First-principles data

At the HSE06 level, the (100) surface of Rh2O3(II)-type Fe2O3 in Pbcn (3.4 Å film) (remark: doubtful) shows a theoretical band-gap energy of 1.0 eV. As measured, bulk Fe2O3 (hematite (corundum type), R-3c) has a band gap of 2.0 eV (literature experiment). At the WC level, Ru2PtCuAl2 in Cmmm shows a theoretical band-gap energy of 0.0 eV. At the HSE06 level, Zr2GaC (11-20) in R3m (thickness t = 6.6 Å) shows a theoretical band-gap energy of 0.0 eV. At the HSE06 level, Pd6Al5 in Immm shows a theoretical band-gap energy of 0.0 eV. At the HSE06 level, a (001) film of Mg4PdBi (around 10 Å in thickness, indices relative to the ordered structure's axes) shows a theoretical band-gap energy of 0.0 eV. At the LDA level, Pt2NiCu9 (0001) in P-3m1 (thickness t = 18.8 Å) shows a theoretical band-gap energy of 0.0 eV. At the PBEsol level, calcium nitride chloride (Ca2NCl) in P63/mmc shows a theoretical band-gap energy of 2.4 eV. At the r²SCAN level, Fe3PtNi3 (100) in I4mm (thickness t = 3.8 Å) shows a theoretical band-gap energy of 0.0 eV. According to r²SCAN, BaNiGe (001) in Cmce (thickness t = 7.7 Å) has a theoretical band-gap energy of 0.0 eV. According to PBEsol+DMFT, a (0001) film of Pd3Ni (roughly 9 angstroms thick) has a theoretical band-gap energy of 0.0 eV. At the DD-RSH-CAM level, BeCd2ZnTe4 in Cm shows a theoretical band-gap energy of 2.1 eV. At the rev-vdW-DF2 level, BaPt2CuGa4 in R-3m shows a theoretical band-gap energy of 0.0 eV. At the HSE06 level, TiPdNiSn (110) in F-43m (thickness t = 8.8 Å) shows a theoretical band-gap energy of 0.0 eV. At the WC level, ErPdGa in Pnma shows a theoretical band-gap energy of 0.0 eV. At the HSE06 level, ScPd2In7 (100) in I4/mmm (thickness t = 4.5 Å) shows a theoretical band-gap energy of 0.0 eV. At the PBEsol level, Pt3SeTe5 in P31m shows a theoretical band-gap energy of 0.0 eV. At the r²SCAN level, a (010) film of Mn2Ag2AlS6 (~10 Å thick, indexed on the ordered crystal's axes, outermost S replaced by O) shows a theoretical band-gap energy of 0.0 eV. According to r²SCAN, Hf6In2S in Fm-3m has a theoretical band-gap energy of 0.2 eV. At the HSE03 level, the (11-20) surface of Pt3CuAl6 in P3m1 (8.4 Å film) shows a theoretical band-gap energy of 0.0 eV. At the HSE06 level, the (110) surface of MnPd3Ga2 in P4/mmm (8.9 Å film) shows a theoretical band-gap energy of 0.0 eV. At the HISS level, Ti2Te (101) in I4/mmm (thickness t = 13.0 Å) shows a theoretical band-gap energy of 0.0 eV. According to N12-SX, a sheet of SnAt2 in P63mc (2-layer slab) has a theoretical band-gap energy of 2.0 eV. At the PBEsol level, TiPd3Zn2 (101) in P4/mmm (thickness t = 11.0 Å) shows a theoretical band-gap energy of 0.0 eV. According to r²SCAN, Cd2HgS3 (100) in Cmc21 (thickness t = 18.6 Å) has a theoretical band-gap energy of 1.4 eV.